Mg2In3AlO8 (No. 166) by PBE0 -> theoretical bandgap 4.5 eV
D019 WCo3 (P63/mmc), -3% biaxial strain in the (10-10) plane by BEEF-vdW -> magnetic moment 0.2 Bohr magnetons per atom
cesium tribromide (CsBr3) (No. 2) by r²SCAN -> average volume per atom 48 Å^3/atom
θ-tantalum mononitride, +1.5% biaxial strain parallel to (10-10), zero out-of-plane strain by HSE -> D(E) averaged from about 0.2 eV below to about 0.2 eV above EF 0.015 states/eV per atom, strain-induced change in total energy 13.80 meV atom⁻¹, ⟨σ∥⟩ (tension positive) 13.31 GPa
dititanium oxide (Ti2O) (No. 58) by GGA-PBEsol -> λe-ph 0.191, 300 K electron mean free path 8.642 nm
LaNiPdAs2 (No. 119) by HSE -> theoretical bandgap 0.0 eV
W2CGe (R3m) by HSE -> D(E) averaged from about 0.2 eV below to about 0.2 eV above EF 0.413 states/eV per atom, Fermi velocity averaged over the Fermi surface 6.241 10⁵ m/s
CaLaIrCu (No. 38) by GGA-PBEsol -> D(E) averaged from about 0.2 eV below to about 0.2 eV above EF 0.565 states/eV per atom, Fermi velocity averaged over the Fermi surface 4.019 10⁵ m/s, arithmetic mean of the Voigt and Reuss shear moduli 29.07 GPa, Young's modulus (Voigt–Reuss–Hill average) 76.14 GPa, unscreened plasma energy averaged over polarisation directions 3.663 eV, ρ0λ averaged over transport directions 17.74 10⁻¹⁶ Ω m²
Zr4LiAg (P4/mmm) by PET-OMat-S (machine-learned potential) -> average volume per atom 21 Å^3/atom
Sn4PbGeS2Te4 (No. 8) by PET-OMat-S (machine-learned potential) (remark: without LO-TO splitting) -> maximum zone-center phonon frequency (no LO-TO splitting) 226 cm⁻¹
BaSiF6 (Fm-3m), +4.5% biaxial strain in the (001) plane, other dimensions held by r²SCAN (remark: doubtful: two programs disagree under PBEsol) -> strain-induced change in total energy 26.03 meV atom⁻¹
AgAuS (P21/m), -2% biaxial strain in the (100) plane by r2SCAN+D3(BJ) -> strain-induced change in total energy 4.132 meV atom⁻¹, ⟨σ∥⟩ (tension positive) -1.564 GPa
MgMoN2 (No. 194), biaxially strained by +3% in the (10-10) plane by vdW-DF3-opt1 (remark: without LO-TO splitting) -> maximum zone-center phonon frequency (no LO-TO splitting) 735 cm⁻¹
LaSeCl (No. 62), using the LaTeCl cell parameters by GW (G₀W₀@r2SCAN) -> theoretical minimum direct band gap 3.241 eV
T′-lanthanum cuprate, biaxially strained by +3% in the (110) plane by GGA-PBEsol -> wavenumber of the lowest-lying optical phonon at the Brillouin zone centre (negative if imaginary) 101.0 cm⁻¹
Ti3AlC (Pm-3m), +2.25% uniaxial strain along [110] by r²SCAN -> wavenumber of the lowest-lying optical phonon at the Brillouin zone centre (negative if imaginary) 211.7 cm⁻¹
GeSc2S4 (No. 160) by rVV10 -> average volume per atom 22 Å^3/atom
Al2O3 (Cmc21) by GGA-PBEsol (remark: without LO-TO splitting) -> maximum zone-center phonon frequency (no LO-TO splitting) 1036 cm⁻¹ [observed: Al2O3 (corundum, R-3c): highest zone-centre phonon 751 cm⁻¹ (ceramic, Raman backscattering)]
NbTa2MoB4 (No. 38) by HSE -> average volume per atom 11 Å^3/atom
Y6In2GaP3 (No. 12) by r²SCAN -> theoretical bandgap 0.0 eV
Ca3PBr3 (No. 221), -1% [001] uniaxial strain by LDA (remark: without LO-TO splitting) -> maximum zone-center phonon frequency (no LO-TO splitting) 256 cm⁻¹
KNa2SbO4 (No. 121) by r²SCAN -> CBM effective mass 0.47 m_e
Sr2ZrTiO6 (No. 12) by r²SCAN (remark: doubtful) -> harmonic mean of the directional hole effective masses 1.952 m_e
CdHgSn2Se2 (Pm) by HSEsol -> theoretical bandgap 0.0 eV
NbTaMo4 (No. 65) by r²SCAN -> average volume per atom 16 Å^3/atom
KIrS2 (No. 166) by GGA-PBEsol -> average volume per atom 23 Å^3/atom
BaCuSbSe3 (No. 11) by GGA-PBEsol -> wavenumber of the lowest-lying optical phonon at the Brillouin zone centre (negative if imaginary) 37.09 cm⁻¹, lattice thermal conductivity at 300 K, averaged over x, y and z 1.119 W/m·K, direction-averaged lattice contribution to the thermal conductivity at 300 K with every element isotopically pure 1.121 W/m·K
PdSn2 (No. 225) by rSCAN -> average volume per atom 23 Å^3/atom [observed: PdSn2 (I41/acd): volume 21.37 Å³/atom (diffraction)]
MgLaPt2Al2 (No. 164) by LDA -> D(E) averaged from about 0.2 eV below to about 0.2 eV above EF 0.613 states/eV per atom
stibnite-type bismuth(III) sulfide by optB88-vdW -> average volume per atom 25 Å^3/atom [observed: volume 25.35 Å³/atom (diffraction)]
RbAgSi2 (No. 123) by AM05 (remark: doubtful) -> static dielectric constant κ 7
Pb2SeTe (No. 166) by GGA-PBEsol -> theoretical bandgap 0.4 eV [observed: PbSe0.5Te0.5 (alloy, Fm-3m): band gap 0.3 eV (300 K, optical gap)]